Compound, Space group, Case, Functional, Remark, Result, lab value
rhombohedral ordered Sn₀.₅Ge₀.₅, R3̄m, "ε_biax = +3% in the (0001) plane, all other strains zero", revTPSS, -, mean density of states in a window of roughly ±0.2 eV centred on EF 0.193 states/eV per atom; mean magnitude of the group velocity on the Fermi surface 5.061 10⁵ m/s; strain-induced change in total energy 16.52 meV atom⁻¹; average of the two in-plane principal stresses (tension taken as positive) 2.814 GPa, -
tetragonal Ta₃W₃N₄, P4mm, -, PBEsol, -, mean density of states in a window of roughly ±0.2 eV centred on EF 0.289 states/eV per atom, -
BiSbSeTe2, Imm2, -, PBE, -, mean density of states in a window of roughly ±0.2 eV centred on EF 0.648 states/eV per atom, -
211 MAX phase V₂AlC, -, (0001) in-plane biaxial strain of +1%, SCAN, -, mean density of states in a window of roughly ±0.2 eV centred on EF 0.558 states/eV per atom, -
V2MoN3, Immm, -, PBE, -, mean density of states in a window of roughly ±0.2 eV centred on EF 0.849 states/eV per atom, -
tetragonal NbAl₃, I4/mmm, -, PBE, -, mean density of states in a window of roughly ±0.2 eV centred on EF 0.353 states/eV per atom, -
hexagonal MoVS₄, P6̄m2, -, PBE, -, mean density of states in a window of roughly ±0.2 eV centred on EF 0.322 states/eV per atom; spin polarisation of the electronic states near the Fermi level -35.50 %; highest spin moment of any atom 0.627 μB, -
hexagonal Pt₃Zn₃Sn₂, P6̄m2, (0001) in-plane biaxial strain of +3%, r2SCAN, doubtful, mean density of states in a window of roughly ±0.2 eV centred on EF 0.369 states/eV per atom, -
fcc Au, -, -, optB86b-vdW, -, mean density of states in a window of roughly ±0.2 eV centred on EF 0.288 states/eV per atom; mean magnitude of the group velocity on the Fermi surface 13.35 10⁵ m/s; G_VRH 21.59 GPa; Hill-averaged Young's modulus 61.97 GPa; stiffness matrix element C11 174.8 GPa; stiffness matrix element C12 151.0 GPa, "shear modulus = 27 GPa (fcc), Young's modulus = 78 GPa (293 K), C11 = 189 GPa (fcc), C12 = 157 GPa (fcc, single crystal, 298 K)"
Cu2In3Sn, Amm2, at 4.5 GPa, r2SCAN, -, mean density of states in a window of roughly ±0.2 eV centred on EF 0.348 states/eV per atom, -
hexagonal CaCu₅, P6/mmm, -, PBEsol, -, mean density of states in a window of roughly ±0.2 eV centred on EF 0.429 states/eV per atom, -
NiTeSe, P3m1, -1% uniaxial strain along [0001], PBE, -, mean density of states in a window of roughly ±0.2 eV centred on EF 0.511 states/eV per atom; mean magnitude of the group velocity on the Fermi surface 5.064 10⁵ m/s; strain-induced change in total energy 0.278 meV atom⁻¹; uniaxial stress (tension positive) -0.386 GPa, -
trigonal ordered Si₀.₅Ge₀.₂₅Sn₀.₂₅, P3m1, -, revPBE, -, mean density of states in a window of roughly ±0.2 eV centred on EF 0.091 states/eV per atom, -
Hf2TiMoSi4, Pmmm, at 4 GPa, r2SCAN, -, mean density of states in a window of roughly ±0.2 eV centred on EF 0.541 states/eV per atom, -
cubic Pt, Fm3̄m, -, LDA, -, mean density of states in a window of roughly ±0.2 eV centred on EF 1.732 states/eV per atom; mean magnitude of the group velocity on the Fermi surface 4.449 10⁵ m/s; G_VRH 73.03 GPa; Hill-averaged Young's modulus 203.3 GPa; stiffness matrix element C11 388.2 GPa; stiffness matrix element C12 274.6 GPa, "shear modulus = 61 GPa (fcc), Young's modulus = 167 GPa (polycrystal, drawn), C11 = 346.7 GPa (single crystal, 300 K), C12 = 251 GPa (fcc)"
orthorhombic W₅Mo, Cmmm, -2% strain applied along the [100] axis, PBE, "doubtful: the k-mesh, or the interpolation on it, may be too coarse", mean density of states in a window of roughly ±0.2 eV centred on EF 0.511 states/eV per atom, -
tetragonal TaSbS₅, I4mm, -, LDA, -, mean density of states in a window of roughly ±0.2 eV centred on EF 0.430 states/eV per atom, -
orthorhombic PdCuAuSn, Pmm2, -, RPBE, -, mean density of states in a window of roughly ±0.2 eV centred on EF 0.370 states/eV per atom, -
hexagonal Ni₃InBi, P6̄m2, -, PBE, -, mean density of states in a window of roughly ±0.2 eV centred on EF 0.657 states/eV per atom, -
cubic K₂WAgBr₆, Fm3̄m, -, PBE, -, mean density of states in a window of roughly ±0.2 eV centred on EF 1.193 states/eV per atom, -
face-centered cubic Rh, -, -, optB88-vdW, -, mean density of states in a window of roughly ±0.2 eV centred on EF 1.373 states/eV per atom; mean magnitude of the group velocity on the Fermi surface 5.886 10⁵ m/s; G_VRH 148.8 GPa; Hill-averaged Young's modulus 375.0 GPa; stiffness matrix element C11 409.9 GPa; stiffness matrix element C12 185.7 GPa, "shear modulus = 153 GPa, Young's modulus = 378.54 GPa, C11 = 413 GPa (single crystal), C12 = 194 GPa (fcc, 300 K)"
cubic Pb₂TiBiO₆, Fm3̄m, at 4 GPa, r²SCAN+rVV10, -, mean density of states in a window of roughly ±0.2 eV centred on EF 0.188 states/eV per atom, -
Ni2PdIn3, Cmmm, at 3 GPa, r2SCAN, -, mean density of states in a window of roughly ±0.2 eV centred on EF 0.456 states/eV per atom, -
hexagonal MoP, P6₃/mmc, -, PBE, -, mean density of states in a window of roughly ±0.2 eV centred on EF 0.425 states/eV per atom; mean magnitude of the group velocity on the Fermi surface 6.018 10⁵ m/s, -
δ-NbN, -, -, PBE, -, mean density of states in a window of roughly ±0.2 eV centred on EF 0.460 states/eV per atom; mean magnitude of the group velocity on the Fermi surface 8.423 10⁵ m/s; G_VRH 135.3 GPa; Hill-averaged Young's modulus 354.7 GPa; stiffness matrix element C11 678.7 GPa; stiffness matrix element C12 130.0 GPa, "shear modulus = 165 GPa (Voigt average of elastic constants measured by neutron scattering), Young's modulus = 400 GPa (sound velocity), C11 = 608 GPa (295 K, neutron scattering), C12 = 134 GPa (295 K, neutron scattering)"
AuVO2, R-3m, +2.25% uniaxial strain along [0001], rVV10, -, mean density of states in a window of roughly ±0.2 eV centred on EF 0.419 states/eV per atom; mean magnitude of the group velocity on the Fermi surface 3.030 10⁵ m/s; spin polarisation of the electronic states near the Fermi level 72.87 %; highest spin moment of any atom 0.763 μB, -
CrWN2, P-6m2, -1% biaxial strain in the (0001) plane, PBEsol, -, mean density of states in a window of roughly ±0.2 eV centred on EF 0.761 states/eV per atom; mean magnitude of the group velocity on the Fermi surface 3.581 10⁵ m/s; spin polarisation of the electronic states near the Fermi level 8.25 %; highest spin moment of any atom 0.198 μB; strain-induced change in total energy 4.478 meV atom⁻¹, -
rutile VO₂, -, (100) in-plane biaxial strain of +1.6%, r2SCAN, -, mean density of states in a window of roughly ±0.2 eV centred on EF 0.461 states/eV per atom; spin polarisation of the electronic states near the Fermi level 100 %; highest spin moment of any atom 1.118 μB, -
MgY4ScRu2, R-3m, -, PBE, -, mean density of states in a window of roughly ±0.2 eV centred on EF 1.009 states/eV per atom, -
cubic LiCaGa₂, F4̄3m, -, PBE, -, mean density of states in a window of roughly ±0.2 eV centred on EF 0.506 states/eV per atom; mean magnitude of the group velocity on the Fermi surface 5.643 10⁵ m/s, -
monoclinic TaWMoP₃, Cm, (100) in-plane biaxial strain of -2%, LDA, -, mean density of states in a window of roughly ±0.2 eV centred on EF 0.479 states/eV per atom, -
rhombohedral CoPt₂NiSi₂, R3m, at 10 GPa, rev-vdW-DF2, -, mean density of states in a window of roughly ±0.2 eV centred on EF 0.322 states/eV per atom, -